Within r2SCAN meta-GGA, monoclinic magnesium tin arsenide MgSnAs<sub>2</sub> [Cm, No. 8] is found to have a ΔH<sub>f</sub> of -0.36 eV/atom.
tetragonal CrPt<sub>3</sub> intermetallic [I4/mmm, No. 139] (all spins aligned parallel) was studied in TM, where its net magnetization equals 0.52 μB per atom. As measured, CrPt3 (Pm-3m) has a net moment of 0.63 μB/atom (from the magnetisation, on an annealed alloy).
Within r2SCAN meta-GGA, orthorhombic Cu<sub>2</sub>Ca<sub>2</sub>AsSb [Ama2, No. 40] is found to have a mean atomic volume of 21.7 Å³ per atom.
Within r2SCAN meta-GGA, orthorhombic hafnium platinum nickel silicide Hf<sub>3</sub>Pt<sub>2</sub>NiSi<sub>3</sub> [Imm2, No. 44] is found to have a reciprocal of the direction-averaged inverse hole effective mass of 0.581 mₑ.
Within BEEF-vdW, NbW2S6 [Cm] (remark: doubtful: it includes the strain energy of another functional's geometry) is found to have a ΔH<sub>f</sub> of -0.91 eV/atom.
Within HSE06 hybrid DFT, Zn3PrBi2 [P-3m1] (+2.4% biaxial strain in the (0001) plane) is found to have a calculated band gap of 0.00 eV.
cubic lithium germanide Li<sub>3</sub>Ge [Fm-3m, No. 225] was studied in SevenNet-l3i5 (machine-learned potential), where its ΔH<sub>f</sub> equals -0.34 eV/atom.
Within DFT (PBEsol), Al5GaN5As [P1] (-2.4% biaxial strain in the (001) plane) is found to have a mean atomic volume of 11.8 Å³ per atom.
tetragonal Al<sub>2</sub>InVBa<sub>2</sub>S<sub>8</sub> [P-42m, No. 111] (constrained to the Sr<sub>2</sub>VInAl<sub>2</sub>S<sub>8</sub> lattice) was studied in DFT (PBEsol), where its bulk modulus K equals 49 GPa.
Within r2SCAN meta-GGA, monoclinic Ca<sub>3</sub>Cd<sub>4</sub>In<sub>2</sub> intermetallic [C2/m, No. 12] (constrained to the Ca<sub>3</sub>Ag<sub>4</sub>In<sub>2</sub> lattice) is found to have a mean nearest-neighbour distance of 2.927 Å and an average first-shell bond length around the Cd site of 3.065 Å.
tetragonal AgNi intermetallic [P4/mmm, No. 123] was studied in DFT (PBEsol), where its lowest zone-center optical phonon frequency (negative if imaginary) equals 172.4 cm-1, its n at 589 nm equals 2.383, its n at 193 nm equals 1.244 and its imaginary refractive index (193 nm) equals 1.442.
Within optB88-vdW, 1T-PtS<sub>2</sub> (strained +6.75% in shear between [11-20] and [0001]) is found to have a calculated band gap of 0.38 eV. In the lab, unstrained PtS2 (P-3m1) shows a band gap of 0.95 eV.
Within PET-OMat-S (machine-learned potential), monoclinic scandium carbide ScC<sub>2</sub> [C2/m, No. 12] is found to have an arithmetic mean of the Voigt and Reuss shear moduli of 55.03 GPa, an E<sub>VRH</sub> of 138.9 GPa, a ν<sub>H</sub> of 0.262, a polycrystalline longitudinal elastic wave velocity v<sub>l</sub> of 7.175 km/s, a transverse elastic wave velocity in the polycrystal of 4.074 km/s and a θ<sub>D</sub> from the mean sound velocity of 597.1 K.
Ir4AgCu [Amm2] (-2.4% uniaxial strain along [010]) was studied in HSE06 hybrid DFT, where its electronic DOS in a window of about ±0.2 eV centered on the Fermi energy equals 0.634 states/eV per atom, its energy relative to the unstrained structure equals 9.228 meV/atom and its uniaxial stress (tension positive) equals -9.006 GPa.
Within r2SCAN meta-GGA, PdO2F2 [P-1] (+2.4% biaxial strain in the (100) plane) is found to have a calculated direct band gap of 1.175 eV.
monoclinic Sn<sub>4</sub>AgAuCuCo [Cm, No. 8] was studied in PET-OMat-S (machine-learned potential), where its mean atomic volume equals 20.7 Å³ per atom.
Within rSCAN, In3Al2N3As2 [Cm] is found to have a calculated band gap of 0.00 eV.
monoclinic NbZnCd<sub>2</sub>In<sub>3</sub> intermetallic [C2/m, No. 12] was studied in HSE06 hybrid DFT, where its electronic DOS in a window of about ±0.2 eV centered on the Fermi energy equals 0.236 states/eV per atom.
tetragonal barium copper gold antimonide Ba<sub>4</sub>CuAuSb<sub>2</sub> [P4/mmm, No. 123] (constrained to the Ba<sub>4</sub>CuAuAs<sub>2</sub> lattice) was studied in r2SCAN meta-GGA, where its reciprocal of the direction-averaged inverse hole effective mass equals 0.134 mₑ.
Within rSCAN, tetragonal platinum sulfide PtS [P4<sub>2</sub>/mmc, No. 131] (biaxial ε<sub>∥</sub> = -1.5%, (001) plane) is found to have a calculated band gap of 0.67 eV. In the lab, unstrained PtS (P42/mmc) shows a band gap of 0.64 eV (thermal gap).
rhombohedral Zr<sub>2</sub>Mo<sub>3</sub>Ni intermetallic [R-3m, No. 166] was studied in rVV10, where its mean atomic volume equals 17.6 Å³ per atom.
Within HSE06 hybrid DFT, CaAs4 [P21/c] is found to have a calculated direct band gap of 1.540 eV and a reciprocal of the direction-averaged inverse hole effective mass of 0.693 mₑ.
cubic strontium zinc oxide Sr<sub>3</sub>ZnO<sub>4</sub> [Pm-3m, No. 221] was studied in DFT (PBEsol) (remark: without LO-TO splitting), where its highest optical phonon frequency at Γ equals 354 cm-1.
Within TASK, monoclinic ZrHgCu<sub>2</sub>S<sub>2</sub>Te<sub>2</sub> [C2, No. 5] (uniaxially strained by -2.25% along [001]) is found to have a calculated direct band gap of 0.582 eV.